Within DFT-LDA, Bi_Mo in molybdic oxide-II (space group P21/m) (12.5% Bi doping) is found to have a cell spin magnetic moment of 1 Bohr magnetons.

Measurements on undoped Sr3V2O8 (R-3m) find a band gap of 3.75 eV (powder, UV-vis diffuse reflectance). Br_O (2-fold site) in palmierite-type strontium orthovanadate (sublattice concentration 1/16) was studied in HSE06 hybrid DFT (remark: doubtful: the cell's symmetry or starting geometry may have kept it from a lower structure), where its theoretical largest energy gap near the Fermi level equals 2.958 eV and its theoretical energy gap between occupied and unoccupied states equals 1.071 eV.

tetragonal RhNi2Zn3 (space group P4/mmm) was studied in HSE06 hybrid DFT (remark: doubtful: it includes the strain energy of another functional's geometry), where its E_form equals -0.4 eV/atom.

Experiment gives MoIr (Pmma) a = 4.429, b = 2.752, c = 4.804 Å (diffraction, on the paper's own axes). B19 MoIr (space group Pmma) was studied in r2SCAN meta-GGA, where its cell length a equals 4.435 Å, its unit-cell edge length b equals 2.764 Å, its lattice parameter c equals 4.826 Å, its crystal density equals 16.18 g/cm^3, its average nearest-neighbor distance equals 2.716 Å and its mean nearest-neighbour (NN) distance of iridium for a coordination number of 12 equals 2.758 Å.

the triclinic potassium biselenite(110) surface (space group P-1) (film thickness 10.0 Å) was studied in r2SCAN meta-GGA, where its theoretical band gap Eg equals 4.7 eV.

Within optB88-vdW, Sb substituting for Ge (site 3 of 3) in Ca2TaPt3Ge4 (space group C222) (1 in 12) (remark: doubtful: it includes the strain energy of another functional's geometry) is found to have an energy of substitution of 0.5 eV.

Neutral B_i in tetragonal MnCo2Ga4 (space group P4/mmm) (28-atom simulation cell) was studied in SOGGA11, where its density of states within about 0.4 eV of the Fermi energy equals 0.647 states/eV per atom, its spin polarisation in the vicinity of the Fermi level equals -3.68 % and its maximum local spin moment equals 1.987 Bohr magnetons.

the orthorhombic NaCdAs(001) surface (space group Pnma) (film thickness 8.0 Å) was studied in DFT-LDA, where its EA equals 3.0 eV.

Neutral Va_K (site 2 of 2) in monoclinic K2YScTe4 (space group P2/m) (32-atom simulation cell) was studied in HSE06 hybrid DFT (remark: doubtful: a missing or small moment may come from starting with too little spin, or none), where its theoretical largest energy gap near the Fermi level equals 1.738 eV and its theoretical energy gap between occupied and unoccupied states equals 0.000 eV.

Within HSE06 hybrid DFT, the hexagonal CoGa2Al6(10-10) surface (space group P-62m) (film thickness 17.8 Å) is found to have a density of states within about 0.2 eV of the Fermi energy of 0.245 states/eV per atom.

Within HSE06 hybrid DFT, B_N in δ′-niobium(III) nitride (sublattice concentration 1/18) is found to have a density of states within about 0.4 eV of the Fermi energy of 0.209 states/eV per atom.

the rhombohedral FrCrSe2(11-20) surface (space group R-3m) (film thickness 7.7 Å) was studied in r2SCAN meta-GGA, where its valence band maximum below the vacuum level equals 3.2 eV.